Relaxed structures from a DFT study of Sr on Al's site in AlSb (F-43m)

They can include metastable forms and reference structures, such as a clean host or a free molecule. Learned potentials proposed many of the starting structures, and made any amorphous part.

A periodic cell (Al26Sb27Sr, charge -1), relaxed in r2SCAN+rVV10 with forces of up to 0.17 eV/Å left:
54
Lattice="9.2372 0 -9.2372 0 9.2372 -9.2372 9.2372 9.2372 0" pbc="T T T"
Al 12.139 12.133 -18.407
Al 15.326 15.32 -18.209
Sb 10.403 10.446 -17.292
Sb 13.714 13.711 -16.92
Sb 16.869 16.852 -16.643
Al 12.118 9.321 -15.575
Al 9.283 12.135 -15.561
Al 15.383 12.315 -15.369
Al 12.317 15.372 -15.375
Al 9.265 6.134 -15.277
Al 6.155 9.253 -15.281
Sb 13.714 10.771 -13.975
Sb 10.766 13.715 -13.981
Sb 10.822 7.735 -13.816
Sb 7.729 10.826 -13.802
Sb 16.938 13.838 -13.828
Sb 13.859 16.924 -13.84
Al 15.328 9.494 -12.353
Al 9.472 15.324 -12.373
Al 9.278 3.168 -12.299
Al 6.165 6.149 -12.289
Al 9.251 9.246 -12.283
Al 3.185 9.261 -12.316
Al 12.313 12.314 -12.314
Al 12.386 6.233 -12.244
Al 6.222 12.392 -12.242
Sb 7.705 7.703 -10.752
Sb 16.879 11.056 -10.808
Sb 13.858 13.836 -10.761
Sb 11.069 16.853 -10.838
Sb 10.838 4.662 -10.728
Sb 13.953 7.757 -10.684
Sb 4.659 10.831 -10.733
Sb 10.796 10.786 -10.73
Sb 7.767 13.946 -10.688
Al 6.147 3.169 -9.181
Al 3.175 6.13 -9.193
Al 9.25 6.17 -9.205
Al 6.171 9.247 -9.21
Al 12.357 9.276 -9.165
Al 9.284 12.342 -9.17
Sb 10.792 7.717 -7.66
Sb 7.72 10.787 -7.66
Sb 7.721 4.662 -7.624
Sb 4.634 7.738 -7.64
Sb 13.904 10.812 -7.627
Sb 10.816 13.897 -7.637
Al 3.12 3.115 -6.099
Al 6.203 6.232 -6.079
Al 9.279 9.274 -6.099
Sb 4.663 4.673 -4.556
Sb 10.821 10.812 -4.557
Sb 7.753 7.761 -4.504
Sr 8.182 8.154 -1.036

A periodic cell (Al63Sb64Sr, charge -1), relaxed in r2SCAN+rVV10:
128
Lattice="-12.3163 0 12.3163 0 12.3163 12.3163 -12.3163 12.3163 0" pbc="T T T"
Al -6.142 3.09 3.09
Al -9.226 6.174 3.088
Al -12.316 9.17 3.176
Al -15.457 12.313 3.178
Sb -4.605 4.64 4.633
Sb -7.684 7.719 4.63
Sb -10.763 10.79 4.608
Sb -13.852 13.876 4.616
Al -0.018 6.07 6.064
Al -12.328 12.307 6.14
Al -6.249 12.309 6.068
Al -9.225 3.09 6.173
Al -12.311 6.155 6.167
Al -6.142 6.181 6.173
Al -9.236 9.259 6.164
Al -18.469 12.318 6.16
Al -15.38 15.407 6.17
Sb -7.681 4.64 7.71
Sb -10.774 7.707 7.699
Sb -4.596 7.726 7.719
Sb -13.862 10.773 7.691
Sb -7.682 10.781 7.715
Sb -16.931 13.862 7.697
Sb -10.784 13.85 7.688
Sb -13.853 16.956 7.72
Al -12.31 3.174 9.181
Al -12.318 9.244 9.237
Al -21.451 12.316 9.17
Al -15.391 12.317 9.234
Al -9.233 12.329 9.237
Al -18.458 15.407 9.248
Al -12.304 15.399 9.238
Al -9.227 6.18 9.251
Al -6.104 9.281 9.271
Al -15.358 18.532 9.271
Sb -10.754 4.626 10.781
Sb -13.86 7.701 10.77
Sb -7.677 7.729 10.778
Sb -16.935 10.777 10.766
Sb -10.77 10.786 10.78
Sb -4.536 10.818 10.818
Sb -20.012 13.878 10.777
Sb -13.851 13.865 10.78
Sb -7.688 13.859 10.787
Sb -10.771 16.942 10.786
Sb -16.909 16.956 10.777
Sb -13.814 20.097 10.817
Sr -1.014 11.286 11.3
Al -15.455 3.176 12.321
Al -12.327 6.146 12.304
Al -6.249 6.068 12.298
Al -18.467 6.158 12.319
Al -21.457 9.172 12.312
Al -15.394 9.244 12.311
Al -9.235 9.243 12.328
Al -18.489 12.308 12.3
Al -12.309 12.326 12.322
Al -6.132 12.337 12.34
Al -15.392 15.399 12.327
Al -9.222 15.408 12.329
Al -12.295 18.495 12.336
Al -21.715 15.233 12.36
Al -15.482 21.469 12.53
Sb -23.419 13.555 13.525
Sb -10.784 7.693 13.848
Sb -16.943 13.851 13.846
Sb -20.112 16.841 13.806
Sb -13.851 4.626 13.876
Sb -16.934 7.708 13.856
Sb -20.023 10.792 13.864
Sb -13.853 10.787 13.859
Sb -7.688 10.787 13.861
Sb -10.766 13.866 13.866
Sb -4.595 13.872 13.877
Sb -13.846 16.943 13.861
Sb -7.684 16.948 13.873
Sb -17.06 19.885 13.885
Sb -10.761 20.034 13.869
Sb -13.987 22.959 14.163
Al -21.727 12.384 15.219
Al -24.586 15.233 15.229
Al -9.263 6.105 15.368
Al -15.382 6.18 15.402
Al -12.306 9.244 15.395
Al -18.469 9.261 15.393
Al -15.395 12.33 15.398
Al -9.223 12.328 15.41
Al -18.527 15.372 15.368
Al -12.303 15.408 15.409
Al -15.406 18.449 15.412
Al -18.5 21.536 15.409
Sb -20.113 13.813 16.835
Sb -23.143 16.841 16.834
Sb -16.919 10.783 16.948
Sb -10.773 10.787 16.943
Sb -13.845 13.86 16.944
Sb -7.684 13.874 16.947
Sb -16.972 16.907 16.909
Sb -10.757 16.948 16.946
Sb -20.04 19.973 16.907
Sb -13.856 7.73 16.952
Sb -13.866 19.959 16.977
Sb -16.985 23.075 16.971
Al -21.58 15.373 18.419
Al -21.539 21.536 18.446
Al -15.363 9.282 18.526
Al -12.293 12.337 18.499
Al -15.406 15.41 18.451
Al -18.485 18.461 18.462
Al -15.402 21.541 18.474
Sb -17.056 13.889 19.893
Sb -23.064 19.887 19.886
Sb -10.756 13.873 20.035
Sb -20.041 16.909 19.975
Sb -13.868 16.965 19.971
Sb -16.942 20 20.004
Sb -19.975 23.074 19.96
Sb -13.816 10.819 20.095
Al -15.473 12.538 21.477
Al -18.499 15.41 21.541
Al -21.538 18.45 21.541
Al -15.4 18.472 21.547
Al -24.419 21.471 21.465
Al -18.471 21.543 21.544
Sb -13.975 14.158 22.975
Sb -22.785 22.962 22.955
Sb -16.98 16.967 23.077
Sb -19.972 19.961 23.078

A periodic cell (Al63Sb64Sr, atomic moments summing to 0.5 μB), relaxed in r2SCAN+rVV10:
128
Lattice="-12.3163 0 12.3163 0 12.3163 12.3163 -12.3163 12.3163 0" pbc="T T T"
Al -6.192 3.124 3.083
Al -9.253 6.238 3.072
Al -3.231 0.137 3.223
Al -12.368 9.215 3.194
Sb -4.626 4.637 4.627
Sb -7.697 7.735 4.628
Sb -10.78 10.802 4.626
Sb -13.853 13.9 4.658
Al -9.24 3.122 6.138
Al -9.238 15.371 6.146
Al -12.327 18.376 6.076
Al -6.159 0.043 6.155
Al -3.084 3.118 6.187
Al -12.32 6.112 6.214
Al -6.161 6.181 6.164
Al -15.4 9.23 6.177
Al -9.261 9.248 6.173
Al -12.334 12.318 6.173
Al -6.166 12.288 6.153
Sb -7.698 4.639 7.701
Sb -10.787 7.694 7.713
Sb -4.626 7.736 7.702
Sb -13.866 10.775 7.712
Sb -7.717 10.781 7.713
Sb -16.936 13.875 7.707
Sb -10.792 13.866 7.705
Sb -13.866 16.969 7.731
Al -9.121 0.157 9.111
Al -6.14 3.118 9.241
Al -15.404 12.321 9.243
Al -9.254 12.328 9.25
Al -12.328 15.404 9.248
Al -6.155 15.374 9.231
Al -9.229 18.451 9.227
Al -9.252 6.153 9.255
Al -3.07 6.236 9.255
Al -12.326 9.233 9.251
Al -6.173 9.252 9.26
Sb -10.782 4.592 10.78
Sb -13.857 7.683 10.783
Sb -7.712 7.696 10.788
Sb -16.932 10.765 10.776
Sb -10.788 10.78 10.787
Sb -4.624 10.805 10.78
Sb -19.984 13.905 10.798
Sb -13.866 13.862 10.786
Sb -7.712 13.867 10.787
Sb -16.915 16.975 10.776
Sb -10.788 16.951 10.784
Sb -13.831 20.112 10.819
Sr -12.301 23.62 12.16
Al -12.321 6.129 12.317
Al -6.228 6.095 12.316
Al -21.415 9.172 12.298
Al -15.392 9.226 12.317
Al -9.253 9.233 12.326
Al -18.463 12.315 12.306
Al -12.326 12.318 12.325
Al -6.177 12.322 12.33
Al -15.398 15.412 12.317
Al -9.249 15.408 12.326
Al -6.093 18.397 12.321
Al -12.32 18.498 12.319
Al -3.205 9.209 12.377
Al -21.631 15.326 12.36
Sb -23.191 13.71 13.749
Sb -16.936 13.867 13.849
Sb -4.666 13.907 13.85
Sb -10.816 20.107 13.832
Sb -13.856 4.586 13.854
Sb -16.928 7.681 13.851
Sb -10.787 7.68 13.854
Sb -20.008 10.8 13.861
Sb -13.863 10.775 13.86
Sb -7.715 10.779 13.862
Sb -10.786 13.865 13.862
Sb -20.065 16.875 13.855
Sb -13.856 16.954 13.857
Sb -7.733 16.976 13.862
Sb -17.021 19.929 13.866
Sb -14.305 22.854 14.308
Al -24.605 15.301 15.313
Al -15.385 6.142 15.386
Al -18.463 9.239 15.38
Al -12.322 9.223 15.388
Al -6.184 9.227 15.394
Al -15.393 12.33 15.391
Al -9.245 12.323 15.401
Al -21.591 12.372 15.364
Al -18.492 15.38 15.4
Al -12.314 15.415 15.398
Al -21.568 18.447 15.389
Al -15.411 18.462 15.409
Sb -13.854 7.681 16.93
Sb -16.923 10.773 16.924
Sb -10.784 10.771 16.924
Sb -20.012 13.826 16.937
Sb -13.852 13.869 16.931
Sb -7.71 13.877 16.933
Sb -23.101 16.85 16.871
Sb -16.947 16.915 16.939
Sb -10.776 16.98 16.915
Sb -20.029 19.993 16.928
Sb -13.87 19.942 17.008
Sb -16.994 23.077 16.987
Al -15.38 9.241 18.469
Al -9.245 9.226 18.456
Al -12.31 12.319 18.46
Al -15.409 15.38 18.483
Al -18.482 18.463 18.473
Sb -23.089 19.895 19.906
Sb -13.859 10.804 20.014
Sb -16.953 13.828 19.999
Sb -10.806 13.913 19.978
Sb -20.014 16.909 20.005
Sb -13.867 16.898 20.04
Sb -16.936 19.993 20.018
Sb -19.973 23.093 19.963
Al -12.29 9.157 21.398
Al -18.466 21.544 21.549
Al -15.378 12.383 21.579
Al -12.368 15.361 21.602
Al -15.396 18.457 21.562
Sb -22.506 22.666 22.504
Sb -16.897 16.873 23.09
Sb -19.923 19.913 23.086
Sb -13.794 13.78 23.152
Al -15.345 15.337 24.602

A periodic cell (Al26Sb27Sr, charge +1), relaxed in HSE06:
54
Lattice="9.2372 0 -9.2372 0 9.2372 -9.2372 9.2372 9.2372 0" pbc="T T T"
Al 12.178 12.18 -18.461
Sb 10.595 10.545 -17.115
Sb 13.752 13.711 -16.964
Sb 16.26 16.723 -16.276
Al 12.254 9.325 -15.458
Al 9.251 12.183 -15.531
Al 15.365 12.296 -15.379
Al 9.133 6.183 -15.189
Sb 10.745 13.719 -13.959
Sb 13.845 10.731 -13.863
Sb 13.854 16.753 -13.871
Sb 10.765 7.776 -13.834
Sb 16.947 13.709 -13.763
Sb 7.708 10.918 -13.743
Al 6.224 6.065 -12.25
Al 12.265 6.196 -12.287
Al 9.215 9.269 -12.277
Al 15.436 9.319 -12.274
Al 12.327 12.299 -12.349
Al 18.448 12.175 -12.198
Sb 11.423 16.735 -11.44
Sb 10.764 4.579 -10.783
Sb 7.708 7.692 -10.765
Sb 13.814 7.768 -10.785
Sb 10.748 10.849 -10.766
Sb 4.736 10.918 -10.761
Sb 13.941 13.714 -10.767
Sb 7.765 14.118 -10.707
Sb 17.091 10.545 -10.617
Al 3.278 6.187 -9.339
Al 6.201 9.269 -9.253
Al 15.512 12.183 -9.269
Al 9.228 6.106 -9.246
Al 15.18 6.181 -9.155
Al 12.259 9.264 -9.236
Al 9.23 12.417 -9.243
Sr 9.22 17.165 -9.245
Sb 10.688 14.127 -7.784
Sb 7.691 4.581 -7.709
Sb 10.748 7.689 -7.725
Sb 4.642 7.775 -7.707
Sb 7.713 10.849 -7.72
Sb 13.719 10.921 -7.731
Al 3.015 3.324 -6.221
Al 12.235 6.064 -6.241
Al 6.189 6.198 -6.206
Al 9.243 9.265 -6.21
Al 5.963 0.383 -5.986
Sb 7.692 7.769 -4.656
Sb 10.756 10.913 -4.748
Sb 4.609 4.75 -4.628
Al 3.269 0.373 -3.274
Al 9.322 6.186 -3.288
Al 6.202 3.322 -3.035

A periodic cell (Al26Sb27Sr, net moment 1 μB), relaxed in HSE06:
54
Lattice="9.2372 0 -9.2372 0 9.2372 -9.2372 9.2372 9.2372 0" pbc="T T T"
Sb 10.622 10.597 -17.089
Sb 13.743 13.762 -16.944
Sb 16.358 16.595 -16.37
Al 12.262 9.325 -15.451
Al 9.276 12.228 -15.519
Al 15.365 12.326 -15.382
Al 9.186 6.134 -15.236
Sb 10.768 13.77 -13.966
Sb 13.846 10.752 -13.865
Sb 13.844 16.975 -13.87
Sb 10.77 7.756 -13.847
Sb 7.716 10.89 -13.811
Sb 16.924 13.77 -13.762
Al 6.156 6.17 -12.318
Al 12.278 6.193 -12.291
Al 9.217 9.274 -12.305
Al 15.432 9.325 -12.279
Al 12.328 12.328 -12.349
Al 18.42 12.232 -12.212
Sb 11.321 16.621 -11.332
Sb 10.757 4.606 -10.775
Sb 7.694 7.717 -10.781
Sb 13.835 7.754 -10.782
Sb 10.765 10.833 -10.783
Sb 4.668 10.891 -10.757
Sb 13.945 13.771 -10.789
Sb 7.734 14.01 -10.741
Sb 17.062 10.612 -10.644
Al 3.237 6.14 -9.29
Al 6.172 9.274 -9.255
Al 15.497 12.238 -9.291
Sr 9.2 17.325 -9.252
Al 12.19 2.988 -9.202
Al 15.222 6.127 -9.2
Al 9.227 6.154 -9.247
Al 12.288 9.274 -9.234
Al 9.232 12.374 -9.243
Sb 7.701 4.607 -7.714
Sb 10.76 7.718 -7.714
Sb 4.63 7.756 -7.702
Sb 7.695 10.833 -7.708
Sb 13.79 10.895 -7.736
Sb 10.728 14.017 -7.749
Al 3.047 3.229 -6.189
Al 6.187 6.195 -6.194
Al 12.296 6.165 -6.18
Al 9.243 9.275 -6.184
Al 6.054 0.245 -6.076
Sb 10.743 10.893 -4.68
Sb 4.612 4.719 -4.626
Sb 7.695 7.756 -4.637
Al 3.168 0.244 -3.183
Al 9.28 6.134 -3.247
Al 6.174 3.224 -3.064

A periodic cell (Al26Sb27Sr, charge -1), relaxed in HSE06:
54
Lattice="9.2372 0 -9.2372 0 9.2372 -9.2372 9.2372 9.2372 0" pbc="T T T"
Sb 10.692 10.695 -17.08
Sb 13.79 13.873 -16.911
Sb 16.824 16.94 -16.802
Al 12.259 9.348 -15.434
Al 15.363 12.367 -15.364
Al 9.143 6.213 -15.314
Sb 10.735 13.749 -13.968
Sb 10.758 7.771 -13.855
Sb 13.836 10.79 -13.853
Sb 13.89 17.053 -13.899
Sb 7.696 10.86 -13.84
Sb 16.896 13.886 -13.791
Al 9.176 3.12 -12.262
Al 12.29 6.25 -12.28
Al 9.213 9.29 -12.302
Al 15.414 9.359 -12.266
Al 12.317 12.35 -12.315
Al 15.33 15.438 -12.298
Sb 11.569 16.176 -11.56
Sb 10.769 4.666 -10.762
Sb 7.672 7.738 -10.771
Sb 10.761 10.83 -10.757
Sb 4.612 10.867 -10.75
Sb 13.865 7.772 -10.747
Sb 17.027 10.763 -10.715
Sb 13.945 13.765 -10.721
Sb 7.672 13.955 -10.71
Sr 9.598 17.653 -9.735
Al 6.252 3.023 -9.23
Al 12.254 3.091 -9.177
Al 3.179 6.077 -9.194
Al 9.229 6.205 -9.226
Al 6.141 9.284 -9.234
Al 12.307 9.295 -9.207
Al 9.223 12.369 -9.213
Al 15.33 6.215 -9.13
Sb 7.702 4.651 -7.686
Sb 10.771 7.742 -7.671
Sb 4.602 7.75 -7.68
Sb 7.676 10.827 -7.674
Sb 13.838 10.861 -7.678
Sb 10.713 13.95 -7.653
Al 9.255 2.989 -6.28
Al 6.158 0.101 -6.151
Al 6.166 6.206 -6.15
Al 3.061 3.169 -6.138
Al 12.304 6.195 -6.109
Al 9.237 9.289 -6.134
Sb 4.602 4.708 -4.589
Sb 7.692 7.757 -4.582
Sb 10.745 10.872 -4.599
Al 9.216 6.058 -3.197
Al 3.118 0.108 -3.118
Al 6.157 3.166 -3.057

A periodic cell (Al26Sb27Sr, net moment 1 μB), relaxed in HSE06:
54
Lattice="9.2372 0 -9.2372 0 9.2372 -9.2372 9.2372 9.2372 0" pbc="T T T"
Sb 10.651 10.625 -17.088
Sb 13.771 13.802 -16.931
Sb 16.467 16.747 -16.459
Al 12.273 9.34 -15.442
Al 15.379 12.349 -15.376
Al 9.177 6.19 -15.25
Sb 10.777 13.759 -13.974
Sb 13.856 10.777 -13.864
Sb 13.846 16.982 -13.852
Sb 10.775 7.781 -13.839
Sb 7.716 10.904 -13.796
Sb 16.929 13.815 -13.775
Al 6.166 6.184 -12.299
Al 12.292 6.23 -12.283
Al 9.224 9.293 -12.293
Al 15.434 9.346 -12.276
Al 12.336 12.337 -12.336
Al 9.193 3.05 -12.222
Sb 11.41 16.535 -11.408
Sb 10.775 4.641 -10.769
Sb 7.703 7.734 -10.766
Sb 13.849 7.781 -10.766
Sb 10.77 10.849 -10.767
Sb 13.963 13.772 -10.775
Sb 17.065 10.662 -10.666
Sb 4.677 10.907 -10.743
Sb 7.736 14.031 -10.724
Sr 9.293 17.373 -9.372
Al 6.27 3.012 -9.264
Al 3.251 6.133 -9.267
Al 12.215 3.031 -9.192
Al 9.237 6.174 -9.233
Al 15.254 6.18 -9.169
Al 6.181 9.291 -9.243
Al 12.298 9.296 -9.22
Al 9.24 12.396 -9.232
Sb 7.707 4.63 -7.699
Sb 10.77 7.737 -7.702
Sb 4.638 7.77 -7.696
Sb 7.706 10.85 -7.699
Sb 13.796 10.911 -7.712
Sb 10.725 14.038 -7.731
Al 9.27 2.99 -6.283
Al 3.052 3.252 -6.176
Al 6.19 6.212 -6.178
Al 12.3 6.178 -6.171
Al 9.251 9.293 -6.173
Al 6.04 0.254 -6.042
Sb 10.746 10.914 -4.67
Sb 4.617 4.739 -4.61
Sb 7.706 7.772 -4.624
Al 9.278 6.118 -3.258
Al 3.166 0.262 -3.164
Al 6.181 3.245 -3.051

A periodic cell (Al26Sb27Sr, charge +1), relaxed in DD-RSH-CAM:
54
Lattice="9.2372 0 -9.2372 0 9.2372 -9.2372 9.2372 9.2372 0" pbc="T T T"
Al 12.175 12.176 -18.46
Sb 10.582 10.534 -17.128
Sb 13.751 13.711 -16.966
Sb 16.26 16.726 -16.276
Al 12.25 9.329 -15.462
Al 9.252 12.179 -15.535
Al 15.364 12.297 -15.378
Al 9.134 6.186 -15.192
Sb 10.742 13.718 -13.96
Sb 13.845 10.729 -13.864
Sb 13.854 16.757 -13.871
Sb 10.767 7.778 -13.835
Sb 16.95 13.709 -13.762
Sb 7.71 10.92 -13.741
Al 6.222 6.066 -12.252
Al 12.265 6.196 -12.288
Al 9.216 9.268 -12.276
Al 15.44 9.323 -12.27
Al 12.328 12.3 -12.349
Al 18.447 12.171 -12.194
Sb 11.423 16.739 -11.44
Sb 10.765 4.579 -10.783
Sb 7.707 7.691 -10.765
Sb 13.816 7.77 -10.787
Sb 10.749 10.85 -10.766
Sb 4.738 10.92 -10.759
Sb 13.942 13.714 -10.764
Sb 7.767 14.122 -10.704
Sb 17.104 10.534 -10.605
Al 3.276 6.19 -9.338
Al 6.201 9.269 -9.252
Al 15.516 12.179 -9.27
Al 9.228 6.105 -9.246
Al 15.182 6.184 -9.155
Al 12.259 9.264 -9.237
Al 9.23 12.417 -9.243
Sr 9.22 17.143 -9.245
Sb 10.686 14.13 -7.786
Sb 7.69 4.58 -7.708
Sb 10.749 7.689 -7.725
Sb 4.641 7.777 -7.704
Sb 7.713 10.85 -7.719
Sb 13.717 10.923 -7.733
Al 3.012 3.326 -6.224
Al 12.236 6.065 -6.239
Al 6.189 6.198 -6.206
Al 9.243 9.264 -6.21
Al 5.959 0.386 -5.982
Sb 10.754 10.915 -4.75
Sb 7.69 7.771 -4.655
Sb 4.609 4.749 -4.628
Al 3.272 0.377 -3.278
Al 9.321 6.188 -3.286
Al 6.204 3.325 -3.033

A periodic cell (Al26Sb27Sr, net moment 1 μB), relaxed in DD-RSH-CAM:
54
Lattice="9.2372 0 -9.2372 0 9.2372 -9.2372 9.2372 9.2372 0" pbc="T T T"
Sb 10.609 10.587 -17.101
Sb 13.742 13.763 -16.946
Sb 16.353 16.591 -16.365
Al 12.258 9.329 -15.455
Al 9.278 12.225 -15.522
Al 15.365 12.327 -15.381
Al 9.189 6.135 -15.237
Sb 10.766 13.771 -13.967
Sb 13.846 10.75 -13.865
Sb 13.843 16.981 -13.87
Sb 10.772 7.759 -13.848
Sb 7.719 10.892 -13.809
Sb 16.925 13.77 -13.762
Al 6.154 6.171 -12.32
Al 12.278 6.193 -12.291
Al 9.217 9.273 -12.305
Al 15.435 9.329 -12.275
Al 12.328 12.329 -12.349
Al 18.418 12.229 -12.209
Sb 11.327 16.618 -11.337
Sb 10.758 4.605 -10.775
Sb 7.694 7.715 -10.781
Sb 13.836 7.756 -10.784
Sb 10.766 10.833 -10.783
Sb 4.669 10.894 -10.754
Sb 13.945 13.772 -10.788
Sb 7.736 14.011 -10.739
Sb 17.074 10.602 -10.632
Al 3.236 6.141 -9.287
Al 6.172 9.274 -9.255
Al 15.5 12.235 -9.293
Sr 9.2 17.304 -9.252
Al 12.186 2.985 -9.2
Al 15.223 6.129 -9.202
Al 9.227 6.153 -9.247
Al 12.288 9.274 -9.234
Al 9.232 12.373 -9.243
Sb 10.726 14.018 -7.751
Sb 7.701 4.606 -7.714
Sb 10.76 7.717 -7.714
Sb 4.629 7.759 -7.7
Sb 7.694 10.833 -7.707
Sb 13.789 10.898 -7.739
Al 3.046 3.231 -6.191
Al 6.187 6.195 -6.194
Al 12.298 6.166 -6.179
Al 9.242 9.275 -6.184
Al 6.053 0.251 -6.076
Sb 10.74 10.896 -4.682
Sb 4.612 4.72 -4.626
Sb 7.694 7.758 -4.636
Al 3.169 0.25 -3.184
Al 9.278 6.136 -3.245
Al 6.175 3.226 -3.063

A periodic cell (Al26Sb27Sr, charge -1), relaxed in DD-RSH-CAM:
54
Lattice="9.2372 0 -9.2372 0 9.2372 -9.2372 9.2372 9.2372 0" pbc="T T T"
Sb 10.68 10.685 -17.092
Sb 13.788 13.873 -16.911
Sb 16.829 16.948 -16.807
Al 12.255 9.352 -15.437
Al 15.362 12.368 -15.363
Al 9.142 6.215 -15.314
Al 12.304 15.432 -15.344
Sb 10.733 13.749 -13.969
Sb 10.76 7.772 -13.856
Sb 13.835 10.789 -13.853
Sb 13.888 17.056 -13.898
Sb 7.698 10.862 -13.839
Sb 16.897 13.887 -13.79
Al 9.174 3.118 -12.259
Al 12.29 6.25 -12.28
Al 9.213 9.289 -12.302
Al 15.417 9.363 -12.263
Al 12.317 12.35 -12.315
Al 15.327 15.438 -12.297
Sb 11.58 16.165 -11.572
Sb 10.77 4.665 -10.762
Sb 7.672 7.737 -10.772
Sb 10.761 10.83 -10.758
Sb 13.866 7.773 -10.748
Sb 17.038 10.754 -10.705
Sb 4.612 10.869 -10.748
Sb 13.944 13.765 -10.719
Sb 7.671 13.958 -10.707
Sr 9.608 17.637 -9.743
Al 6.255 3.021 -9.23
Al 12.251 3.088 -9.175
Al 3.176 6.08 -9.192
Al 9.229 6.205 -9.226
Al 6.141 9.284 -9.234
Al 12.307 9.294 -9.207
Al 9.223 12.368 -9.213
Al 15.33 6.218 -9.128
Sb 7.703 4.652 -7.686
Sb 10.772 7.741 -7.671
Sb 4.6 7.753 -7.679
Sb 7.676 10.827 -7.673
Sb 13.837 10.862 -7.679
Sb 10.71 13.952 -7.653
Al 9.256 2.986 -6.283
Al 6.158 0.105 -6.15
Al 3.059 3.17 -6.138
Al 6.166 6.208 -6.15
Al 9.237 9.288 -6.135
Sb 4.602 4.708 -4.589
Sb 7.691 7.76 -4.58
Sb 10.743 10.874 -4.599
Al 9.215 6.059 -3.196
Al 3.114 0.111 -3.113
Al 6.158 3.168 -3.055

A periodic cell (Al26Sb27Sr, net moment 1 μB), relaxed in DD-RSH-CAM:
54
Lattice="9.2372 0 -9.2372 0 9.2372 -9.2372 9.2372 9.2372 0" pbc="T T T"
Sb 10.639 10.615 -17.101
Sb 13.77 13.802 -16.932
Sb 16.464 16.747 -16.455
Al 12.269 9.344 -15.447
Al 15.379 12.349 -15.375
Al 9.179 6.191 -15.251
Sb 10.774 13.76 -13.974
Sb 13.856 10.775 -13.864
Sb 13.846 16.987 -13.853
Sb 10.778 7.784 -13.84
Sb 7.719 10.906 -13.794
Sb 16.93 13.816 -13.774
Al 6.163 6.185 -12.3
Al 12.292 6.23 -12.282
Al 9.224 9.293 -12.292
Al 15.438 9.35 -12.272
Al 12.337 12.338 -12.336
Al 9.192 3.048 -12.22
Sb 11.418 16.528 -11.416
Sb 10.775 4.64 -10.769
Sb 7.703 7.733 -10.767
Sb 13.85 7.783 -10.768
Sb 10.771 10.85 -10.768
Sb 13.962 13.772 -10.773
Sb 17.077 10.653 -10.654
Sb 4.678 10.91 -10.741
Sb 7.737 14.032 -10.721
Sr 9.296 17.353 -9.375
Al 6.273 3.01 -9.266
Al 3.249 6.135 -9.265
Al 12.212 3.028 -9.19
Al 9.237 6.173 -9.233
Al 15.255 6.182 -9.171
Al 6.181 9.29 -9.243
Al 12.298 9.296 -9.22
Al 9.24 12.394 -9.232
Sb 7.707 4.629 -7.699
Sb 10.77 7.736 -7.702
Sb 4.637 7.772 -7.694
Sb 7.705 10.85 -7.698
Sb 13.794 10.914 -7.715
Sb 10.722 14.039 -7.732
Al 9.272 2.987 -6.286
Al 3.05 3.254 -6.178
Al 6.19 6.212 -6.177
Al 12.301 6.179 -6.169
Al 9.251 9.292 -6.172
Al 6.039 0.26 -6.041
Sb 10.744 10.917 -4.671
Sb 4.617 4.739 -4.61
Sb 7.704 7.774 -4.623
Al 9.276 6.12 -3.256
Al 3.165 0.266 -3.164
Al 6.182 3.247 -3.049

A periodic cell (Al26Sb27Sr, charge -1), relaxed in HSE06:
54
Lattice="9.2372 0 -9.2372 0 9.2372 -9.2372 9.2372 9.2372 0" pbc="T T T"
Sr 17.981 17.672 -18.115
Sb 10.656 10.712 -17.004
Sb 13.744 13.75 -16.974
Sb 16.162 16.188 -16.152
Al 12.291 9.339 -15.446
Al 15.402 12.348 -15.398
Sb 10.792 7.751 -13.871
Sb 13.859 10.798 -13.876
Sb 7.727 10.862 -13.861
Sb 10.806 13.875 -13.92
Sb 16.989 13.771 -13.77
Sb 13.81 17.048 -13.815
Al 6.181 6.202 -12.377
Al 12.328 6.208 -12.312
Al 9.241 9.282 -12.329
Al 15.437 9.35 -12.307
Al 12.344 12.366 -12.346
Al 9.243 3.028 -12.229
Sb 10.912 16.926 -10.892
Sb 10.791 4.654 -10.78
Sb 7.705 7.738 -10.797
Sb 13.888 7.758 -10.78
Sb 10.799 10.826 -10.796
Sb 4.638 10.857 -10.783
Sb 7.762 13.949 -10.801
Sb 13.918 13.888 -10.82
Sb 16.975 10.776 -10.703
Al 6.207 3.128 -9.297
Al 3.162 6.207 -9.327
Al 6.171 9.29 -9.261
Al 9.262 12.367 -9.251
Al 12.204 2.998 -9.227
Al 9.25 6.2 -9.248
Al 12.335 9.287 -9.237
Sb 10.822 13.945 -7.76
Sb 7.71 4.671 -7.702
Sb 10.797 7.742 -7.705
Sb 4.626 7.763 -7.716
Sb 7.721 10.826 -7.715
Sb 13.873 10.87 -7.734
Al 9.295 3.099 -6.214
Al 3.098 3.163 -6.177
Al 6.19 6.244 -6.175
Al 12.362 6.198 -6.173
Al 9.269 9.294 -6.165
Al 6.111 0.108 -6.112
Al 0.045 6.08 -6.061
Sb 4.643 4.7 -4.633
Sb 7.73 7.769 -4.613
Sb 10.795 10.86 -4.633
Al 3.082 0.098 -3.078
Al 6.181 3.164 -3.082
Al 9.339 6.208 -3.146
Al 6.039 6.057 -0.023
